First-principles data

Rb4EuMg3F12 in R-3m was studied in PBE+U, where its lattice parameter a equals 6.205 angstrom and its c lattice constant equals 31.32 angstrom.
Within DFT (PBEsol), WCo2Ni2Si7 in R3m ((0001)-plane biaxial strain: +0.5%) is found to have a lattice parameter a of 3.792 angstrom, a c lattice constant of 38.10 angstrom, a density of 6.463 g/cm³, an average nearest-neighbor distance ⟨dNN⟩ of 2.315 angstrom, a shortest center-to-vertex distance in the W coordination polyhedron of 2.338 angstrom and a distance from W to its farthest first-shell neighbor of 2.736 angstrom.
Within DFT-LDA, TaSbO5 in Pm ((100)-plane biaxial strain: +1.6%) is found to have a lattice parameter a of 3.827 angstrom, a b of 3.874 angstrom, a c lattice constant of 6.801 angstrom, a density of 6.604 g/cm³, an average nearest-neighbor distance ⟨dNN⟩ of 1.929 angstrom and a shortest center-to-vertex distance in the Sb coordination polyhedron of 1.936 angstrom.
Within DFT (PBE), CuSbSe2 in R3m is found to have a lattice parameter a of 4.184 angstrom, a c lattice constant of 21.31 angstrom, a density of 5.294 g/cm³, an average nearest-neighbor distance ⟨dNN⟩ of 2.538 angstrom, a shortest center-to-vertex distance in the Cu coordination polyhedron of 2.433 angstrom and a distance from Cu to its farthest first-shell neighbor of 2.526 angstrom.
Within DFT-LDA, Ga3AlN4 in P-43m is found to have a lattice parameter a of 4.433 angstrom, a density of 5.570 g/cm³, an average nearest-neighbor distance ⟨dNN⟩ of 1.901 angstrom, a shortest center-to-vertex distance in the Ga coordination polyhedron of 1.932 angstrom and a distance from Ga to its farthest first-shell neighbor of 1.932 angstrom.
Sr2Mn2O5 in Pbam (-0.75% biaxial strain in the (010) plane) was studied in r2SCAN meta-GGA (remark: not the ground state), where its lattice parameter a equals 5.487 angstrom, its b equals 10.93 angstrom, its c lattice constant equals 3.778 angstrom, its density equals 5.353 g/cm³, its average nearest-neighbor distance ⟨dNN⟩ equals 2.060 angstrom and its shortest center-to-vertex distance in the O coordination polyhedron equals 1.889 angstrom. As measured, Sr2Mn2O5 (Pbam) has a = 5.523, b = 10.761, c = 3.811 Å (diffraction, on the paper's own axes).
Within DFT (PBE), Hf2ZrTiN4 in P2/m (+1% biaxial strain in the (001) plane) is found to have a lattice parameter a of 5.469 angstrom, a b of 3.217 angstrom, a c lattice constant of 5.558 angstrom, a density of 9.972 g/cm³, an average nearest-neighbor distance ⟨dNN⟩ of 2.244 angstrom and a shortest center-to-vertex distance in the N coordination polyhedron of 2.230 angstrom.
In3P2As in Imm2 was studied in DFT-LDA, where its lattice parameter a equals 4.174 angstrom, its b equals 12.52 angstrom, its c lattice constant equals 5.895 angstrom, its density equals 5.191 g/cm³ and its average nearest-neighbor distance ⟨dNN⟩ equals 2.539 angstrom.
LiBiCl6 in R-3 was studied in DFT (PBEsol), where its lattice parameter a equals 6.269 angstrom, its c lattice constant equals 17.15 angstrom, its density equals 3.658 g/cm³, its average nearest-neighbor distance ⟨dNN⟩ equals 2.515 angstrom, its shortest center-to-vertex distance in the Bi coordination polyhedron equals 2.509 angstrom and its distance from Bi to its farthest first-shell neighbor equals 2.509 angstrom.
NaReO4 in I41/a ((001)-plane biaxial strain: +3.6%) was studied in DFT (PBEsol), where its lattice parameter a equals 5.577 angstrom, its c lattice constant equals 11.22 angstrom, its density equals 5.199 g/cm³, its average nearest-neighbor distance ⟨dNN⟩ equals 1.871 angstrom, its shortest center-to-vertex distance in the O coordination polyhedron equals 1.752 angstrom and its distance from O to its farthest first-shell neighbor equals 1.752 angstrom. Experimentally, unstrained NaReO4 (I41/a) has a density of 5.39 g/cm³ (298 K). Experimentally, unstrained NaReO4 (scheelite type, I41/a) has a = 5.36, c = 11.72 Å.
VSn2 in P6422 was studied in DFT (PBEsol), where its lattice parameter a equals 5.212 angstrom, its c lattice constant equals 7.285 angstrom, its density equals 8.382 g/cm³, its average nearest-neighbor distance ⟨dNN⟩ equals 2.850 angstrom, its shortest center-to-vertex distance in the Sn coordination polyhedron equals 2.850 angstrom and its distance from Sn to its farthest first-shell neighbor equals 3.064 angstrom.
RuNbN2 in P4/mmm was studied in DFT (PBE), where its lattice parameter a equals 3.107 angstrom, its c lattice constant equals 4.316 angstrom, its density equals 8.849 g/cm³, its average nearest-neighbor distance ⟨dNN⟩ equals 2.158 angstrom, its shortest center-to-vertex distance in the Ru coordination polyhedron equals 2.158 angstrom and its distance from Ru to its farthest first-shell neighbor equals 2.197 angstrom.
ScInN2 in R-3m (-3% uniaxial strain along [0001]) was studied in DFT (PBE), where its lattice parameter a equals 3.293 angstrom, its c lattice constant equals 30.83 angstrom, its density equals 6.462 g/cm³, its average nearest-neighbor distance ⟨dNN⟩ equals 2.281 angstrom, its shortest center-to-vertex distance in the In coordination polyhedron equals 2.323 angstrom and its distance from In to its farthest first-shell neighbor equals 2.326 angstrom.
Li2TaNbO6 in P4/m (20 GPa) was studied in DFT (PBE), where its lattice parameter a equals 5.204 angstrom, its c lattice constant equals 3.843 angstrom, its density equals 6.122 g/cm³, its average nearest-neighbor distance ⟨dNN⟩ equals 2.000 angstrom, its shortest center-to-vertex distance in the Ta coordination polyhedron equals 1.922 angstrom and its distance from Ta to its farthest first-shell neighbor equals 1.950 angstrom.
Co2PtNi in Cmmm ([001] axis strained uniaxially by -2.25%) was studied in DFT (PBEsol), where its lattice parameter a equals 5.051 angstrom, its b equals 7.306 angstrom, its c lattice constant equals 2.523 angstrom, its density equals 13.26 g/cm³, its average nearest-neighbor distance ⟨dNN⟩ equals 2.523 angstrom and its shortest center-to-vertex distance in the Ni coordination polyhedron equals 2.523 angstrom.
SnBi in Cmce (-2.25% uniaxial strain along [010]) was studied in DFT (PBE), where its lattice parameter a equals 11.49 angstrom, its b equals 6.338 angstrom, its c lattice constant equals 6.602 angstrom, its density equals 9.053 g/cm³, its average nearest-neighbor distance ⟨dNN⟩ equals 3.219 angstrom and its shortest center-to-vertex distance in the Sn coordination polyhedron equals 3.114 angstrom.
Within DFT (PBEsol), Hf2ZrNb2N5 in Immm is found to have a lattice parameter a of 3.149 angstrom, a b of 4.452 angstrom, a c lattice constant of 15.81 angstrom, a density of 10.55 g/cm³, an average nearest-neighbor distance ⟨dNN⟩ of 2.213 angstrom and a shortest center-to-vertex distance in the N coordination polyhedron of 2.193 angstrom.
Within DFT (PBEsol), Li5BiO in F-43m is found to have a lattice parameter a of 7.814 angstrom, a density of 3.615 g/cm³, an average nearest-neighbor distance ⟨dNN⟩ of 2.134 angstrom, a shortest center-to-vertex distance in the Li coordination polyhedron of 1.692 angstrom and a distance from Li to its farthest first-shell neighbor of 3.384 angstrom.
Ga5P3As2 in R3m was studied in DFT (PBE), where its lattice parameter a equals 3.960 angstrom, its c lattice constant equals 48.52 angstrom, its density equals 4.472 g/cm³, its average nearest-neighbor distance ⟨dNN⟩ equals 2.403 angstrom, its shortest center-to-vertex distance in the P coordination polyhedron equals 2.384 angstrom and its distance from P to its farthest first-shell neighbor equals 2.412 angstrom.
Within DFT (PBEsol), In4GaN5 in R3m is found to have a lattice parameter a of 3.459 angstrom, a c lattice constant of 42.53 angstrom, a density of 6.773 g/cm³ and an average nearest-neighbor distance ⟨dNN⟩ of 2.090 angstrom.
In3Al2BN6 in P31m ([0001] axis strained uniaxially by +1%) was studied in DFT (PBE), where its lattice parameter a equals 5.610 angstrom, its c lattice constant equals 5.443 angstrom, its density equals 5.521 g/cm³, its average nearest-neighbor distance ⟨dNN⟩ equals 1.835 angstrom, its shortest center-to-vertex distance in the Al coordination polyhedron equals 1.855 angstrom and its distance from Al to its farthest first-shell neighbor equals 2.055 angstrom.
Within DFT (PBE), AuHgSn8 in C222 is found to have a lattice parameter a of 6.752 angstrom, a b of 12.04 angstrom, a c lattice constant of 6.716 angstrom, a density of 8.195 g/cm³, an average nearest-neighbor distance ⟨dNN⟩ of 2.931 angstrom and a shortest center-to-vertex distance in the Hg coordination polyhedron of 3.014 angstrom.
Within PBE+D3(BJ), LiDyPCl in R3m is found to have a lattice parameter a of 3.927 angstrom, a c lattice constant of 19.01 angstrom, a density of 4.627 g/cm³ and an average nearest-neighbor distance ⟨dNN⟩ of 2.645 angstrom.
NbCo6Ge3Si3 in P6mm was studied in DFT (PBEsol), where its lattice parameter a equals 4.885 angstrom, its c lattice constant equals 7.547 angstrom, its density equals 7.970 g/cm³ and its average nearest-neighbor distance ⟨dNN⟩ equals 2.359 angstrom.
GaSc2AlB2N6 in Cm ([100] axis strained uniaxially by -1%) was studied in DFT (PBE), where its lattice parameter a equals 10.49 angstrom, its b equals 2.980 angstrom, its c lattice constant equals 8.142 angstrom, its density equals 3.865 g/cm³, its average nearest-neighbor distance ⟨dNN⟩ equals 1.732 angstrom and its shortest center-to-vertex distance in the Sc coordination polyhedron equals 2.032 angstrom.
Within DFT (PBEsol), In3GaP4 in R3m is found to have a lattice parameter a of 4.080 angstrom, a c lattice constant of 40.07 angstrom, a density of 4.641 g/cm³, an average nearest-neighbor distance ⟨dNN⟩ of 2.470 angstrom, a shortest center-to-vertex distance in the P coordination polyhedron of 2.353 angstrom and a distance from P to its farthest first-shell neighbor of 2.550 angstrom.
Within DFT (PBEsol), siderite (FeCO3) in R-3c (ferromagnetically ordered) is found to have a lattice parameter a of 4.679 angstrom, a c lattice constant of 14.87 angstrom, a density of 4.093 g/cm³ and an average nearest-neighbor distance ⟨dNN⟩ of 1.459 angstrom. In the lab, FeCO3 (siderite, R-3c) shows a = 4.72, c = 15.46 Å (about 95% FeCO3) and a density of 3.96 g/cm³ (specific gravity).
Within PBE+D3(BJ), TiS2 in P-3m1 ((0001)-plane biaxial strain: +1%) is found to have a lattice parameter a of 3.391 angstrom, a c lattice constant of 5.490 angstrom, a density of 3.403 g/cm³, an average nearest-neighbor distance ⟨dNN⟩ of 2.416 angstrom, a shortest center-to-vertex distance in the S coordination polyhedron of 2.416 angstrom and a distance from S to its farthest first-shell neighbor of 2.416 angstrom. Measurements on unstrained TiS2 (P-3m1) find a = 3.407, c = 5.689 Å and a density of 3.22 g/cm³ (293 K).
Within rev-vdW-DF2, Ti2Mo2SeTe7 in P3m1 ((0001)-plane biaxial strain: -1.6%) is found to have a lattice parameter a of 3.550 angstrom, a c lattice constant of 27.81 angstrom, a density of 6.892 g/cm³, an average nearest-neighbor distance ⟨dNN⟩ of 2.716 angstrom, a shortest center-to-vertex distance in the Mo coordination polyhedron of 2.736 angstrom and a distance from Mo to its farthest first-shell neighbor of 2.741 angstrom.
Within DFT (PBE), a 2D sheet of V2MoReS8 is found to have a lattice parameter a of 6.324 angstrom, a b of 11.00 angstrom, an average nearest-neighbor distance ⟨dNN⟩ of 2.365 angstrom, a vertical height h between the lowest and highest atoms of 3.051 angstrom, a shortest center-to-vertex distance in the S coordination polyhedron of 2.347 angstrom and a distance from S to its farthest first-shell neighbor of 2.404 angstrom.
Within DFT (PBEsol), In4GaAs2Sb3 in Cm ((100)-plane biaxial strain: +0.75%) is found to have a lattice parameter a of 14.67 angstrom, a b of 4.478 angstrom, a c lattice constant of 10.94 angstrom, a density of 5.586 g/cm³, an average nearest-neighbor distance ⟨dNN⟩ of 2.634 angstrom and a shortest center-to-vertex distance in the Sb coordination polyhedron of 2.664 angstrom.
Within DFT (PBEsol), LaBiTi2O6 in P4/mmm (8 GPa) is found to have a lattice parameter a of 3.858 angstrom, a c lattice constant of 7.822 angstrom, a density of 7.696 g/cm³, an average nearest-neighbor distance ⟨dNN⟩ of 2.089 angstrom, a shortest center-to-vertex distance in the Ti coordination polyhedron of 1.933 angstrom and a distance from Ti to its farthest first-shell neighbor of 1.971 angstrom.